Pr5Ni6In11 (Cmmm): calculated and measured properties

Volume
- calculated, PBE: 21.89 Å³/atom
- calculated, r2SCAN: 21.51 Å³/atom
- lab: 21.25 Å³/atom (diffraction)